First-principles data

Ti$_{2}$ZrMoC$_{4}$ (C2/m, no. 12) was studied in r2SCAN meta-GGA, where its shortest bond length from Ti to its first coordination sphere equals 2.148 Å and its distance from titanium to the furthest atom in its first coordination sphere equals 2.236 Å.
ordered Ge$_{0.5}$Si$_{2.5}$N$_{4}$ (Pm, no. 6) ([010] axis strained uniaxially by -1.5%) was studied in DFT (PBE), where its volume equals 10.8 Å³/atom.
zincblende tungsten mononitride was studied in DFT (PBE), where its DOS within ~0.2 eV of E$_{F}$ equals 0.924 states/eV per atom and its average Fermi velocity equals 4.796 10⁵ m/s.
ordered Mg$_{0.25}$Zn$_{0.75}$O (Pmm2, no. 25) (under biaxial strain of -1.5% in the (001) plane) was studied in HSE06@PBE, where its computed band gap E$_{g}$ equals 2.89 eV. When Mg0.25Zn0.75O (alloy, P63mc) is measured, the band gap is 3.83 eV (film, optical absorption).
Within MACE-MPA-0 (machine-learned potential), GeSb$_{2}$Te$_{4}$ (GST124) (I$\bar{4}$m2, no. 119) (remark: doubtful: it includes the strain energy of another functional's geometry) is found to have a ΔH$_{f}$ of -0.05 eV atom⁻¹. Measurements on GeSb2Te4 (phase not stated) find a formation enthalpy of -92 kJ/mol.
Within DFT (PBEsol), Fe$_{2}$PdNi (P3m1, no. 156) (at 5 GPa) (remark: doubtful: a reported test of magnetic order or of stability may not show what is said of it) is found to have a largest local magnetic moment (spin contribution) of 2.651 Bohr magnetons.
chalcopyrite zinc germanium arsenide was studied in DFT (PBEsol), where its volume equals 22.4 Å³/atom. In experiments on it, the volume is 22.40 Å³/atom (diffraction).
Within r2SCAN meta-GGA, ordered Sn$_{0.25}$Si$_{0.25}$Ge$_{0.5}$ (P$\bar{4}$m2, no. 115) ([001] axis strained uniaxially by +3.6%) is found to have a ΔE vs. the undeformed cell of 8.874 meV atom⁻¹ and a uniaxial stress σ (positive in tension) of 3.388 GPa.
W$_{2}$O$_{3}$S$_{3}$ (Cmm2, no. 35) was studied in DFT (PBE) (remark: doubtful: it includes the strain energy of another functional's geometry), where its ΔH$_{f}$ equals -1.04 eV atom⁻¹.
Within GFN1-xTB (tight binding), ordered Hf$_{0.25}$Ti$_{0.75}$O$_{2}$ (Cm, no. 8) (under biaxial strain of -1% in the (100) plane) is found to have a computed min. direct gap of 1.904 eV.
In2GeHfO7 (Cm) was studied in SevenNet-0 (machine-learned potential), where its lowest zone-center optical phonon frequency (negative if imaginary) equals 75.10 cm⁻¹.
Within HSE06 hybrid DFT, ScN (P63/mmc) is found to have a computed band gap E$_{g}$ of 1.41 eV. In experiments on ScN (Fm-3m), the band gap is 0.9 eV.
Within rev-vdW-DF2, ordered MoS$_{0.5}$Te$_{1.5}$ (P3m1, no. 156) ((0001) biaxial strain, ε$_{∥}$ = +2%, ε$_{⊥}$ = 0) is found to have a ΔE vs. the undeformed cell of 9.576 meV atom⁻¹ and a ⟨σ$_{∥}$⟩ (tension positive) of 3.177 GPa.
A sheet of HfSSe (+3.2% uniaxial strain along a shortest lattice vector) was studied in HSE06@PBE (remark: doubtful), where its electron affinity (EA) equals 4.53 eV.
Hf$_{3}$SnO$_{8}$ (P$\bar{4}$m2, no. 115) was studied in MS2, where its computed min. direct gap equals 3.193 eV.
Within GFN1-xTB (tight binding), C (carbon) (Fmmm, no. 69) is found to have a volume of 8.5 Å³/atom. Measurements on C (Fmmm) find a volume of 8.74 Å³/atom (diffraction).
Al2SbBi (R3m) was studied in PBEsol+D3, where its lowest zone-center optical phonon frequency (negative if imaginary) equals 38.83 cm⁻¹.
In2NAs (R3m) (+1.6% biaxial strain in the (0001) plane) was studied in DFT (PBE), where its cell length a equals 4.001 Å, its lattice parameter c equals 39.36 Å, its volumetric mass density equals 5.816 g/cc, its mean nearest-neighbour (NN) spacing equals 2.355 Å, its shortest bond length from As to its first coordination sphere equals 2.578 Å and its distance from arsenic to the furthest atom in its first coordination sphere equals 2.691 Å.
Ag$_{3}$In$_{3}$Sn$_{2}$ (Pm, no. 6) was studied in DFT (PBEsol), where its ΔH$_{f}$ equals 0.01 eV atom⁻¹.
Sb2As2Se3Te3 (Pm) (-2.4% uniaxial strain along [100]) was studied in PBE+D3(BJ), where its ΔE vs. the undeformed cell equals 1.670 meV atom⁻¹ and its uniaxial stress σ (positive in tension) equals -0.803 GPa.
ScGaAl2O6 (R3) (+4.5% biaxial strain in the (0001) plane) was studied in GW (G₀W₀@PBE), where its computed band gap E$_{g}$ equals 5.05 eV.
Li$_{7}$Sn$_{2}$ (Cmmm, no. 65) ([010] axis strained uniaxially by +1.5%) was studied in r2SCAN meta-GGA, where its DOS within ~0.4 eV of E$_{F}$ equals 0.141 states/eV per atom.
tetragonal WSi2 (I4/mmm) was studied in DFT (PBE), where its DOS within ~0.2 eV of E$_{F}$ equals 0.092 states/eV per atom.
Cu3Au-type TiPt$_{3}$ was studied in MACE-MPA-0 (machine-learned potential), where its bulk modulus B$_{0}$ equals 251 GPa.